We ran GW (G₀W₀@r2SCAN) on BaZrN2 (P4/nmm) and found that its calculated Eg is 2.21 eV. Measurements on it find a band gap of 1.97 eV (polycrystal, optical absorption edge).